## chalcopyrite ZnSiP2 (I-42d)
optB88-vdW results
shear modulus (isotropic average): 54.4 GPa
isotropic modulus of elasticity E: 134 GPa
isotropic Poisson's ratio: 0.235
elastic modulus C11: 135 GPa
elastic modulus C12: 56.6 GPa
elastic modulus C13: 61.4 GPa

## cubic niobium(III) nitride
DFT (r2SCAN) results
shear modulus (isotropic average): 131 GPa
isotropic modulus of elasticity E: 347 GPa
isotropic Poisson's ratio: 0.323
elastic modulus C11: 703 GPa
elastic modulus C12: 137 GPa
elastic modulus C13: 137 GPa
observed: shear modulus = 165 GPa (Voigt average of elastic constants measured by neutron scattering), Young's modulus = 400 GPa (sound velocity), Poisson's ratio = 0.26 (sound velocity), C11 = 608 GPa (295 K, neutron scattering), C12 = 134 GPa (295 K, neutron scattering)

## hexagonal rhenium diboride
revTPSS results
shear modulus (isotropic average): 289 GPa
isotropic modulus of elasticity E: 684 GPa
isotropic Poisson's ratio: 0.184
elastic modulus C11: 672 GPa
elastic modulus C12: 178 GPa
elastic modulus C13: 132 GPa
observed: shear modulus = 276 GPa (polycrystal, 300 K, resonant ultrasound spectroscopy), Young's modulus = 712 GPa (polycrystal, nanoindentation), Poisson's ratio = 0.21 (hexagonal ReB2 type, 295 K, resonant ultrasound spectroscopy), C11 = 674 GPa (hexagonal ReB2 type, 295 K, resonant ultrasound spectroscopy), C12 = 192 GPa (hexagonal ReB2 type, 295 K, resonant ultrasound spectroscopy), C13 = 185 GPa (295 K, resonant ultrasound spectroscopy)

## inverse spinel magnesium ferrite (Imma)
DFT (r2SCAN) results
shear modulus (isotropic average): 83.3 GPa
isotropic modulus of elasticity E: 217 GPa
isotropic Poisson's ratio: 0.303
observed: MgFe2O4 (alloy, Fd-3m): shear modulus = 80.1 GPa (ultrasonics at 300 MPa)

## hauerite (manganese disulphide) (Pa3̄)
DFT (r2SCAN) results
shear modulus (isotropic average): 39.3 GPa
isotropic modulus of elasticity E: 98.4 GPa
isotropic Poisson's ratio: 0.253
elastic modulus C12: 38.6 GPa
elastic modulus C13: 38.6 GPa
elastic modulus C44: 37.7 GPa

## bismuth zinc oxyborate (Pba2)
LAK results
shear modulus (isotropic average): 50.0 GPa
isotropic modulus of elasticity E: 129 GPa
isotropic Poisson's ratio: 0.290
elastic modulus C11: 177 GPa
elastic modulus C12: 64.9 GPa
elastic modulus C13: 72.7 GPa

## chalcopyrite CuGaSe2 (I-42d)
OFR2 results
shear modulus (isotropic average): 31.1 GPa
isotropic modulus of elasticity E: 81.6 GPa
isotropic Poisson's ratio: 0.311
elastic modulus C11: 98.1 GPa
elastic modulus C12: 58.7 GPa
elastic modulus C13: 59.2 GPa

## bismuth copper selenium oxide (P4/nmm)
revPBE results
shear modulus (isotropic average): 25.9 GPa
isotropic modulus of elasticity E: 69.1 GPa
isotropic Poisson's ratio: 0.333
elastic modulus C11: 127 GPa
elastic modulus C12: 52.0 GPa
elastic modulus C13: 47.7 GPa
observed: Young's modulus = 76.5 GPa (298 K), Poisson's ratio = 0.25

## orthorhombic samarium monoaluminate
PBE+D3 results
shear modulus (isotropic average): 116 GPa
isotropic modulus of elasticity E: 288 GPa
isotropic Poisson's ratio: 0.244
elastic modulus C11: 288 GPa
elastic modulus C12: 104 GPa
elastic modulus C13: 112 GPa
observed: shear modulus = 123 GPa (perovskite, isotropic aggregate)

## tungsten tetraboride (P6₃/mmc)
PBE0 results
shear modulus (isotropic average): 230 GPa
isotropic modulus of elasticity E: 556 GPa
isotropic Poisson's ratio: 0.207
elastic modulus C11: 591 GPa
elastic modulus C12: 139 GPa
elastic modulus C13: 101 GPa

## zinc-blende GaAs (F-43m)
SCAN results
shear modulus (isotropic average): 47.1 GPa
isotropic modulus of elasticity E: 116 GPa
isotropic Poisson's ratio: 0.233
elastic modulus C11: 117 GPa
elastic modulus C12: 50.3 GPa
elastic modulus C13: 50.3 GPa
observed: shear modulus = 46.6 GPa, Young's modulus = 120 GPa (zincblende), Poisson's ratio = 0.24, C11 = 119 GPa (zincblende, 300 K, recommended value), C12 = 53.8 GPa (cubic, single crystal)

## monticellite (calcium magnesium orthosilicate)
r2SCAN0 results
shear modulus (isotropic average): 62.1 GPa
isotropic modulus of elasticity E: 158 GPa
isotropic Poisson's ratio: 0.272
elastic modulus C11: 164 GPa
elastic modulus C12: 83.4 GPa
elastic modulus C13: 63.7 GPa
observed: shear modulus = 55.2 GPa (monticellite (olivine), single crystal, 298 K, isotropic average)

## ThMn12-type titanium dodecaberyllide
RPBE results
shear modulus (isotropic average): 129 GPa
isotropic modulus of elasticity E: 286 GPa
isotropic Poisson's ratio: 0.107
elastic modulus C11: 339 GPa
elastic modulus C12: -1.1 GPa
elastic modulus C13: 34.1 GPa
observed: shear modulus = 128 GPa (D2b), Young's modulus = 282 GPa (D2b), Poisson's ratio = 0.099 (D2b)

## BaV₆O₁₁ (P6₃/mmc)
DFT-PBEsol results
shear modulus (isotropic average): 93.3 GPa
isotropic modulus of elasticity E: 242 GPa
isotropic Poisson's ratio: 0.296

## cuprous hydride (P6₃mc)
OFR2 results
shear modulus (isotropic average): 35.8 GPa
isotropic modulus of elasticity E: 98.0 GPa
isotropic Poisson's ratio: 0.368
elastic modulus C11: 173 GPa
elastic modulus C12: 103 GPa
elastic modulus C13: 98.0 GPa

## hexavanadium tridecaoxide (C2/m)
revPBE results
shear modulus (isotropic average): 55.6 GPa
isotropic modulus of elasticity E: 146 GPa
isotropic Poisson's ratio: 0.312
elastic modulus C11: 262 GPa
elastic modulus C12: 152 GPa
elastic modulus C13: 84.4 GPa

## InNbO4 (P2/c)
r2SCAN+D3 results
shear modulus (isotropic average): 69.0 GPa
isotropic modulus of elasticity E: 184 GPa
isotropic Poisson's ratio: 0.333
elastic modulus C11: 273 GPa
elastic modulus C12: 155 GPa
elastic modulus C13: 156 GPa

## L12 Cu3Au (Pm-3m)
DFT-PBE results
shear modulus (isotropic average): 45.9 GPa
isotropic modulus of elasticity E: 124 GPa
isotropic Poisson's ratio: 0.354
elastic modulus C11: 178 GPa
elastic modulus C12: 124 GPa
elastic modulus C13: 124 GPa
observed: C11 = 190.7 GPa (single crystal), C12 = 138.3 GPa (single crystal); Cu3Au (fcc, Fm-3m): Young's modulus = 114.74 GPa (polycrystal)

## zircon-type lutetium(III) phosphate (I4₁/amd)
rev-vdW-DF2 results
shear modulus (isotropic average): 71.9 GPa
isotropic modulus of elasticity E: 187 GPa
isotropic Poisson's ratio: 0.300
elastic modulus C11: 294 GPa
elastic modulus C12: 31.4 GPa
elastic modulus C13: 102 GPa
observed: shear modulus = 73.3 GPa (Hill average of elastic constants measured by Brillouin scattering), Young's modulus = 192.1 GPa (Hill average of elastic constants measured by Brillouin scattering), Poisson's ratio = 0.31 (Hill average of elastic constants measured by Brillouin scattering), C11 = 320 GPa (Brillouin scattering), C12 = 36 GPa (Brillouin scattering), C13 = 115 GPa (Brillouin scattering)

## matlockite-type strontium chloride fluoride (P4/nmm)
MS2 results
shear modulus (isotropic average): 27.3 GPa
isotropic modulus of elasticity E: 70.2 GPa
isotropic Poisson's ratio: 0.286
elastic modulus C11: 95.2 GPa
elastic modulus C12: 28.7 GPa
elastic modulus C13: 42.0 GPa
observed: C11 = 93.8 GPa (ultrasonic and Brillouin scattering), C12 = 29.6 GPa (ultrasonic and Brillouin scattering)

## L12 ZrRh₃
optB88-vdW results
shear modulus (isotropic average): 112 GPa
isotropic modulus of elasticity E: 285 GPa
isotropic Poisson's ratio: 0.280
elastic modulus C11: 322 GPa
elastic modulus C12: 163 GPa
elastic modulus C13: 163 GPa

## monoclinic CuMnO₂
B3LYP results
shear modulus (isotropic average): 45.9 GPa
isotropic modulus of elasticity E: 120 GPa
isotropic Poisson's ratio: 0.309
elastic modulus C11: 93.7 GPa
elastic modulus C12: 47.9 GPa
elastic modulus C13: 55.8 GPa

## elemental silicon
BLYP results
shear modulus (isotropic average): 63.7 GPa
isotropic modulus of elasticity E: 150 GPa
isotropic Poisson's ratio: 0.180
elastic modulus C11: 145 GPa
elastic modulus C12: 44.9 GPa
elastic modulus C13: 44.9 GPa
observed: shear modulus = 63.7 GPa (diamond cubic, 300 K, square root of c44(c11-c12)/2 from single-crystal constants), Young's modulus = 165 GPa (bulk), Poisson's ratio = 0.22 (polycrystal, polysilicon), C11 = 165.7 GPa (cubic, single crystal), C12 = 64 GPa (cubic, single crystal, 298 K, adiabatic), C13 = 67.4 GPa (single crystal, sample axes, axes 1 and 2 not cube axes, laser ultrasonics group velocity)

## palladium monohydride (Fm3̄m)
DFT-PBEsol results
shear modulus (isotropic average): 46.4 GPa
isotropic modulus of elasticity E: 129 GPa
isotropic Poisson's ratio: 0.394
elastic modulus C11: 241 GPa
elastic modulus C12: 185 GPa
elastic modulus C13: 185 GPa